{"compound": "KAuSeO6", "space_group": "P312", "system": "at 8 GPa", "method": "PBE", "ΔV/V [%]": -12.41}
{"compound": "Mn3PtN", "space_group": "P-4m2", "method": "PBEsol", "average DOS within approximately ±0.4 eV of the Fermi level [states/eV per atom]": 0.819, "largest on-site spin moment [Bohr magnetons]": 2.816}
{"compound": "spinel NiCr₂O₄", "space_group": "#227", "system": "+3% equibiaxial strain in (001)", "method": "r²SCAN", "average DOS within approximately ±0.4 eV of the Fermi level [states/eV per atom]": 0.349, "spin polarisation in the vicinity of the Fermi level [%]": 100, "largest on-site spin moment [Bohr magnetons]": 2.848, "E(ε) − E(0) [meV/atom]": -3.357, "mean in-plane stress σ_∥ (positive = tensile) [GPa]": 4.898, "experiment": "unstrained NiCr2O4 (Fddd): ordered moment = 1.83 μB (for Ni, 2 K, neutron powder diffraction)"}
{"compound": "MnFePt₆", "space_group": "#123", "system": "+1% equibiaxial strain in (100)", "method": "PBEsol", "remark": "doubtful", "density of states at the Fermi energy [states/eV per atom]": 0.771, "spin polarisation in the vicinity of the Fermi level [%]": -0.02}
{"compound": "Mg₄OsN₄", "space_group": "#215", "method": "LAK", "remark": "doubtful: it includes the strain energy of another functional's geometry", "E_form [eV per atom]": 0.01}
{"compound": "TaMo₅N₆", "space_group": "#8", "method": "PW91", "average DOS within approximately ±0.4 eV of the Fermi level [states/eV per atom]": 0.517}
{"compound": "Pb₂ZnS₂Te", "space_group": "#107", "system": "at a pressure of 1.5 GPa", "method": "PET-OMAD-S (machine-learned potential)", "volume [Å³/atom]": 26.5}
{"compound": "Au", "space_group": "#229", "method": "r²SCAN", "volume [Å³/atom]": 17.9, "experiment": "Au (Fm-3m): volume = 16.96 Å³/atom (diffraction)"}